AlInCu2S4 in I-4, tetragonal
functional: r²SCAN
modulus of elasticity in shear: 32 GPa
Young's modulus E: 84 GPa

RuSr3LiO6 in R-3c, rhombohedral
functional: r²SCAN
modulus of elasticity in shear: 57 GPa
Young's modulus E: 144 GPa

Sr2Cu2CoO2S2 in I4/mmm
functional: r²SCAN
modulus of elasticity in shear: 45 GPa
Young's modulus E: 115 GPa

akimotoite (MgSiO3)
functional: r²SCAN
modulus of elasticity in shear: 134 GPa
Young's modulus E: 332 GPa
lab value: shear modulus 132 GPa (single crystal, Brillouin spectroscopy at room conditions); MgSiO3 (phase not stated): Young's modulus 90 GPa (ceramic)

Bi2Mg2Sr in P-3m1, trigonal
functional: r²SCAN+rVV10
modulus of elasticity in shear: 26 GPa
Young's modulus E: 64 GPa

Ni2Co3 in R-3m, rhombohedral
functional: r²SCAN
modulus of elasticity in shear: 105 GPa
Young's modulus E: 270 GPa

Sr2Cu(OH)6 in P21/c
functional: r²SCAN+rVV10
modulus of elasticity in shear: 36 GPa
Young's modulus E: 91 GPa

Na2LiMgCO7P in P21/m, monoclinic
functional: r²SCAN+U
modulus of elasticity in shear: 28.4 GPa
Young's modulus E: 74.7 GPa